Computed values

| crystal | symmetry | case | method | remark | result | experimental value |
|---|---|---|---|---|---|---|
| YCuSi3 | P2/m | (100) surface, 7.9 Å film | DFT (PBEsol) | - | mean density of states in a window of roughly ±0.2 eV centred on E$_F$ 0.324 states/eV per atom | - |
| AuPdNiTa | F222, orthorhombic | - | HSE06 hybrid DFT | - | bulk modulus B$_0$ 223 GPa | - |
| Zn$_2$Au$_2$YSr | P$\bar{3}$m1, trigonal | (11$\bar{2}$0) facet, 9.1 Å thick | DFT (PBEsol) | - | surface formation energy 1.1 J/m2 | - |
| BaSrZnAl | R3m | neutral Sr vacancy, 28-atom cell, from the pure elements | DFT (PBEsol) | - | E$_f$ 1.9 eV | - |
| NiAlGe | F-43m | (110) surface, 5.9 Å film | r2SCAN meta-GGA | - | surface formation energy 1.5 J/m2 | - |
| RbI$_3$ | Pnma, orthorhombic | (001) facet, 14.7 Å thick | mBEEF | doubtful: it includes the strain energy of another functional's geometry | surface formation energy 0.1 J/m2 | - |
| PtSe$_2$ | - | chlorine at the selenium position (ClSe) in a sheet, 12.5% Cl doping | r2SCAN meta-GGA | doubtful | WF 4.8 eV | - |
| ZnO | R3m, rhombohedral | - | r2SCAN+D3(BJ)-ATM | - | mean atomic volume 12 Å³/atom | ZnO (P63mc): volume = 11.80 Å³/atom (diffraction) |
| V$_2$O$_5$ | Fdd2, orthorhombic | neutral hydrogen interstitial (H$_{\mathrm{i}}$), calculated in a cell of 28 atoms | HSEsol | - | calculated largest spacing between adjacent energy levels near the Fermi level 2.380 eV; calculated energy of the lowest unoccupied state relative to the highest occupied state 1.930 eV; net μ$_{spin}$ per cell 1 μ_B; largest on-site spin moment 0.744 μ_B | undoped V2O5 (orthorhombic, Pmmn): optical gap = 2.2 eV (single crystal, optical absorption edge) |
| Zr2AuAl2 | C2/m | Pd substituting for Au, 25% Pd | r2SCAN meta-GGA | - | mean density of states in a window of roughly ±0.4 eV centred on E$_F$ 0.598 states/eV per atom | - |
| TiVGe | I4/mmm | neutral Ge vacancy, 30-atom cell, from the pure elements | DFT (PBEsol) | - | E$_f$ 3.9 eV | - |
| CsMgTlCl6 | P312 | - | DFT (PBEsol) | - | bulk modulus B$_0$ 16 GPa | - |
| CoFeBaP$_2$ | I$\bar{4}$m2, tetragonal | neutral cobalt vacancy (VCo), 25-atom host supercell, chemical potentials taken from the elemental phases | DFT-LDA | doubtful: it includes the strain energy of another functional's geometry | E$_f$ 2.2 eV | - |
| Al$_2$ZrHf$_3$ | P$\bar{3}$m1, trigonal | - | DFT (PBEsol) | - | mean atomic volume 19 Å³/atom | - |
| cesium tantalum oxide Cs<sub>3</sub>TaO<sub>4</sub> | I-42m | - | r2SCAN+D3(BJ)-ATM | - | calculated bandgap 3.6 eV | - |
| CaZnP | C2/m | (001) surface, 12.5 Å film | HSE06 hybrid DFT | - | calculated bandgap 1.3 eV | - |